Computed values

[DFT-PBEsol] Ir2ScZr (Fm-3m): density of states within about 0.2 eV of the Fermi energy = 0.778 states/eV per atom, mean carrier speed at the Fermi energy = 4.845 10⁵ m/s, direction-averaged Drude plasma frequency = 5.974 eV, orientation-averaged ρλ product = 7.906 10⁻¹⁶ Ω m²
[evGW@r2SCAN] Ba2LaSe6Ta (R-3): calculated band gap Eg = 1.7 eV
[DFT-PBEsol] Ni2TeY2 (P-6m2): heat of formation = -0.8 eV/atom
[DFT-PBEsol] TaV3Rh4 (I4/mmm): atomic volume = 14 Å³ per atom
[DD-r2SCANH] As2BaMg2O8 (R-3), pressurized to 3 GPa: calculated band gap Eg = 7.7 eV
[DFT-PBEsol] Ag2ZnSnTe4 (I-42m): bulk modulus K = 47 GPa
[rigid-ion Morse (force field)] Mg2ZnO3 (P4/nmm), +1.5% uniaxial strain along [100]: energy relative to the unstrained structure = 1.684 meV/atom, longitudinal stress in uniaxial tension (+) or compression (−) = 3.798 GPa
[vdW-DF-C09] AgCuHf (I4mm), in the HfAuAg lattice: calculated band gap Eg = 0.0 eV
[DFT-PBEsol] Mn2As (P4/nmm), on the lattice of Mn2Sb (remark: without LO-TO splitting): highest optical phonon frequency at Γ = 255 cm⁻¹
[LDA (VWN)] 2H-TaSe2 (P63/mmc), +1.6% uniaxial strain along [1-100]: calculated band gap Eg = 0.0 eV [expt.: unstrained TaSe2 (P63/mmc): band gap = 0 eV (a metal, no gap)]
[DFT-HSE06] CuHf4Zn (P4/mmm): atomic volume = 19 Å³ per atom
[PET-OMat-S+D3(BJ) (machine-learned potential)] AlInN7Sc5 (R3m): elastic stiffness c44 = 118.1 GPa, VRH Poisson's ratio = 0.232, polycrystalline longitudinal sound velocity = 8.720 km/s, polycrystalline transverse sound velocity = 5.149 km/s, Debye temperature derived from elastic moduli = 763.5 K